Computed values

| formula | symmetry | case | method | remark | result | measured |
|---|---|---|---|---|---|---|
| NbSiC2 | P63mc | (10-10) surface, 5.5 Å film | LDA | - | surface energy 1.89 J/m² | - |
| C6Hf2NbTa3 | Pm | B on the C site (B_C) (site 2 of 6), 1 out of 12 | PBEsol | - | substitution energy 0.48 eV | - |
| Th2S3-type titanium(III) oxide | Pnma | - | PBEsol | doubtful: the gap is so narrow that the bands may be crossed or inverted | computed band gap 0.09 eV | Ti2O3 (corundum, R-3c): band gap 0.2 eV (approximate, semiconducting phase below 390 K) |
| Br2Cs5O2Rb | I4/mmm | - | MACE-MPA-0 (machine-learned potential) | - | volume 39.0 Å³ per atom | - |
| HfTaB2 | P4/mmm | (110) surface, 4.7 Å film | PBEsol | - | work function 4.90 eV | - |
| antiperovskite AlCSc3 | - | - | r2SCAN | - | volume 18.3 Å³ per atom | - |
| Ga4NP3 | P-43m | - | CHGNet 0.3.0 (machine-learned potential) | - | energy of mixing from GaP and GaN in the F-43m structure 119.6 meV/atom | - |
| indium(I) bromide (InBr) | Cmcm | S on the Br site (S_Br), 1 out of 12 | vdW-DF-C09 | - | computed widest gap near the Fermi level 0.450 eV; computed gap between filled and empty levels 0.000 eV | undoped InBr (Cmcm): band gap 2.13 eV (single crystal, 2 K, wavelength-modulated absorption) |